Within PBE+D3(BJ), the (001) surface plane of periclase (magnesium oxide) (slab thickness = 12.6 Å) is found to have a VBM depth below vacuum of 5.26 eV. Measurements on MgO (Fm-3m) find an ionisation energy of 6.7 eV (MIES).
Within PBEsol+D3(BJ), a nanosheet of BiSb3Se6 (space group Cm) (1-layer) is found to have a VBM depth below vacuum of 5.38 eV.
Within DFT (PBEsol), the (001) surface plane of β-manganese monoboride (slab thickness = 4.1 Å) (remark: doubtful) is found to have a net magnetic moment μ of 0.50 Bohr magnetons per atom.
Within PET-OMat-S (machine-learned potential), a nanosheet of Hf2NbSe8Ta is found to have a ΔE_mix vs. isostructural 2D HfTaSe4 and 2D HfNbSe4 of -1.156 meV per atom.
cuprite (cuprous oxide) was studied in optB88-vdW, where its formation enthalpy equals -0.49 eV/atom. Experimentally, it has a formation enthalpy of -166.7 kJ/mol (cubic, 298 K).
Substitutional titanium on the thallium site (TiTl) (site 2 of 3) in BiSb5Tl6 (space group P-4m2) (site fraction 1/12) was studied in DFT (PBE), where its electronic density of states near the Fermi level (within about 0.4 eV) equals 0.309 states/eV per atom.
Within PBE+D3(BJ), the (010) surface plane of CuSn4 (space group Ccce) (slab thickness = 12.1 Å) is found to have a work function of 3.94 eV.
Within RPBE, FeCo2Ni2 (space group C2/m) is found to have an electronic density of states near the Fermi level (within about 0.2 eV) of 1.030 states/eV per atom, a spin polarization near EF of -70.51 % and a highest spin moment of any atom of 2.545 Bohr magnetons.
A neutral Se vacancy in GeSb2SeTe3 (space group R3m) (28-atom cell) was studied in rev-vdW-DF2, where its average outward relaxation of the first-neighbor shell around the defect equals -0.070 Å and its maximum atomic displacement in the host lattice equals 0.133 Å.
Within rVV10, a nanosheet of CoI2Pd5 (space group I4/mmm) (1-layer) is found to have a cleavage energy Ecl of 0.53 J/m².
Hg4Te3Se (space group P-43m) was studied in PET-MAD-S 1.6+D3(BJ) (machine-learned potential), where its formation enthalpy equals -0.20 eV/atom.
In3PAs2 (space group Imm2) was studied in DFT (PBEsol), where its volume per atom equals 27.3 Å^3/atom.
MoSSe (space group P-1) was studied in PBE+D3(BJ), where its calculated largest gap near EF equals 0.757 eV and its calculated HOMO-LUMO gap equals 0.757 eV. Experiment gives MoSSe (P3m1) an optical gap of 1.78 eV (film, 1 layer, 0 K, photoluminescence of the neutral exciton).
In2SeS (space group P-6m2) was studied in DFT-LDA, where its calculated largest gap near EF equals 0.423 eV and its calculated HOMO-LUMO gap equals 0.423 eV.
Within r2SCAN meta-GGA, a neutral B-on-Al antisite (site 2 of 3) in Al3B5N8 (space group Cm) (32-atom cell) is found to have an average outward relaxation of the first-neighbor shell around the defect of -0.146 Å and a maximum atomic displacement in the host lattice of 0.164 Å.
A nanosheet of PbSe2Sn was studied in HSE06 hybrid DFT (remark: doubtful: it includes the strain energy of another functional's geometry), where its ΔE_mix vs. isostructural 2D SnSe and 2D PbSe equals 1.610 meV per atom.
A neutral Sn vacancy in Zn2Sn3O8 (space group P63mc) (26-atom cell) was studied in HSE06 hybrid DFT, where its calculated HOMO-LUMO gap equals 1.138 eV, its net magnetic moment of the simulation cell (spin only) equals 4 Bohr magnetons and its highest spin moment of any atom equals 0.735 Bohr magnetons.
As5Ga3In2 (space group C2) was studied in HSE06@PBE, where its calculated E_gap equals 0.73 eV. Experimentally, Ga0.6In0.4As (alloy, F-43m) has a band gap of 0.9 eV (polycrystal, direct, n-type, extrapolated to 0 K, optical absorption).
Substitutional fluorine on the oxygen site (FO) (3-fold site) in ferroelectric orthorhombic zirconia (site fraction 1/16) was studied in r²SCAN+D3(BJ)-ATM (remark: doubtful: it includes the strain energy of another functional's geometry), where its substitutional energy equals 1.32 eV.
Within r2SCAN meta-GGA, IrO4Ru (space group Cmmm) is found to have a formation enthalpy of -1.09 eV/atom.
Within DFT (PBE), Ru2TaTi (space group P4/mmm) is found to have a lattice parameter along the a axis of 3.111 Å and a unit cell dimension c of 6.308 Å.
The (010) surface plane of Si2TiZr (space group P2_1/m) (slab thickness = 5.5 Å) was studied in DFT (PBE) (remark: doubtful: it includes the strain energy of another functional's geometry), where its γ_surf equals 1.82 J/m².
Within DFT (PBEsol), the (001) surface plane of PdPtTe4 (space group P2_1/c) (slab thickness = 10.0 Å) is found to have an average nearest-neighbor distance ⟨dNN⟩ of 2.677 Å, a slab thickness d between the centres of the outermost atoms of 8.367 Å and a smallest interatomic separation of 2.657 Å.
Within DFT (PBEsol), bcc iron (space group Im-3m) is found to have an electronic density of states near the Fermi level (within about 0.4 eV) of 0.940 states/eV per atom, a spin polarization near EF of 34.02 % and a highest spin moment of any atom of 2.195 Bohr magnetons. In experiments on it, the ordered moment is 2.2 μB (bcc, for Fe, 0 K, neutron diffraction).